DFT results

Mn$_2$Fe$_2$PtNi$_3$ (Amm2), uniaxial [100] strain of +1%
functional: PBE
net moment: 1.79 μB/atom

TaW$_3$S$_8$ (Imm2)
functional: rev-vdW-DF2
remark: doubtful
density of states within about 0.4 eV of the Fermi level: 0.223 states/eV per atom

rock salt SiC (Fm-3m)
functional: r2SCAN
remark: doubtful: it includes the strain energy of another functional's geometry
energy of formation: 0.47 eV/atom
expt.: SiC (F-43m): formation enthalpy -73.19 kJ/mol (298.15 K)

LaAlGe (I4$_1$md)
functional: LDA
density of states within about 0.2 eV of the Fermi level: 0.233 states/eV per atom

Hf$_2$ZrCN$_2$ (P3m1)
functional: PET-OMAD-S (machine-learned potential)
lowest optical phonon at the zone centre (negative if imaginary): 101.8 cm⁻¹

gray selenium (Se), external pressure of 1.5 GPa
functional: PBE+D3(BJ)
volume: 23.2 Å³/atom
expt.: Se (P3121) at ambient pressure: volume 27.26 Å³/atom (diffraction)

TiSiC$_2$ (P3m1)
functional: PBEsol
calculated smallest direct gap: 1.190 eV

In3GaSe3S (P3m1)
functional: SevenNet-l3i5+D3(BJ) (machine-learned potential)
remark: without LO-TO splitting
top optical phonon: 270 cm-1

SrCuNiAs2 (I-4m2)
functional: r2SCAN
energy of formation: -0.66 eV/atom

MgZn3O4 (I-42m), -3% biaxial strain in the (100) plane
functional: r2SCAN
calculated smallest direct gap: 1.817 eV
expt.: MgZn3O4 (alloy, P63mc): band gap 3.83 eV (film, optical absorption)

LaLuO$_3$ (P3m1)
functional: PBEsol
calculated smallest direct gap: 4.422 eV
expt.: LaLuO3 (Pnma): optical gap 5.6 eV (at an unstated temperature, on a single crystal)

Hf$_2$Zr$_2$TiN$_5$ (R-3m), under biaxial strain of -0.5% in the (0001) plane
functional: PBEsol
density of states within about 0.2 eV of the Fermi level: 0.359 states/eV per atom
energy relative to the unstrained cell: 0.917 meV/atom
mean in-plane stress, positive in tension: -2.506 GPa

ordered Hf$_{0.75}$Zr$_{0.25}$O$_2$ (Amm2)
functional: PBEsol
mean electron mass: 0.84 m_e

rock-salt HfC (Fm-3m), +2% biaxial strain in the (001) plane
functional: PBEsol
remark: without LO-TO splitting
top optical phonon: 478 cm-1

Na2Ni2CS (P4mm), +2% biaxial strain in the (001) plane
functional: PBEsol
strain normal to the (001) plane: -2.617 %

Au2AgSn (Amm2), +4.5% uniaxial strain along [001]
functional: PBEsol
density of states within about 0.2 eV of the Fermi level: 0.283 states/eV per atom
uniaxial stress, positive in tension: 1.100 GPa

Fe$_2$CoSi (P4/mmm)
functional: revPBE
density of states within about 0.2 eV of the Fermi level: 0.807 states/eV per atom
mean Fermi velocity: 2.031 10⁵ m/s
spin polarisation near the Fermi level: -54.71 %
largest spin moment on one atom: 2.200 μB

Mg2Ti3O8 (P63mc), -1.5% uniaxial strain along [0001]
functional: PBEsol
calculated band gap: 2.81 eV

Li$_3$PS$_4$ (I-42m)
functional: HSE06@PBE
calculated band gap: 3.90 eV

In$_2$O$_3$ (C2/m), +2% (100) biaxial strain, out-of-plane dimension fixed
functional: PBEsol
calculated band gap: 0.70 eV
expt.: unstrained In2O3 (Ia-3): band gap 2.72 eV (single crystal, indirect, optical absorption)

ordered Hf$_{0.25}$Zr$_{0.75}$O$_2$ (C2/c)
functional: PBEsol
volume: 11.0 Å³/atom

CaZnO$_2$ (P-4m2), under biaxial strain of -1.5% in the (001) plane
functional: MACE-MPA-0+D3(BJ) (machine-learned potential)
remark: without LO-TO splitting
top optical phonon: 475 cm-1

InGaZnO4 (R3m), +2% biaxial strain in the (0001) plane, other dimensions held
functional: PBEsol
remark: doubtful
hole mass (harmonic mean over directions): 0.956 m_e

TaSi$_5$C$_6$ (P3m1)
functional: MACE-MPA-0 (machine-learned potential)
remark: without LO-TO splitting
top optical phonon: 840 cm-1

Ta$_2$PtCu (P4/mmm)
functional: LDA
remark: doubtful
mean Fermi velocity: 3.578 10⁵ m/s

Li$_8$GeO$_6$ (P6$_3$cm)
functional: rigid-ion Morse (force field)
elastic constant C44: 43.51 GPa
Poisson's ratio (Hill average): 0.330
longitudinal speed of sound in a polycrystal: 7.856 km/s
transverse speed of sound in a polycrystal: 3.962 km/s
elastic Debye temperature: 622.6 K

TaMoRhCo (Pmmm), at 7.5 GPa
functional: PBEsol
density of states within about 0.2 eV of the Fermi level: 0.865 states/eV per atom
mean Fermi velocity: 4.800 10⁵ m/s

BaTiIr$_6$Si$_4$ (P6/mmm)
functional: PBEsol
remark: doubtful
net moment: 0.06 μB/atom

Pb$_2$HfTiO$_6$ (Fm-3m)
functional: PBE+U
volume: 13.6 Å³/atom

YSc2AlN4 (P1), P1 order with 58% unlike pairs
functional: PET-OMAD-S (machine-learned potential)
shear modulus (Hill average): 115.1 GPa
Young's modulus (Hill average): 282.5 GPa
highest zone-centre vibration of the computed cell: 699.2 cm⁻¹
energy relative to the Cm order with 54% unlike pairs: 26.43 meV/atom

CuAlI$_4$, sheet, +1% in-plane biaxial strain
functional: PBE+D3(BJ)
lowest optical phonon at the zone centre (negative if imaginary): -80.72 cm⁻¹

Mg3AsBi (Cmme), at 1 GPa
functional: PET-OMat-S (machine-learned potential)
volume: 26.8 Å³/atom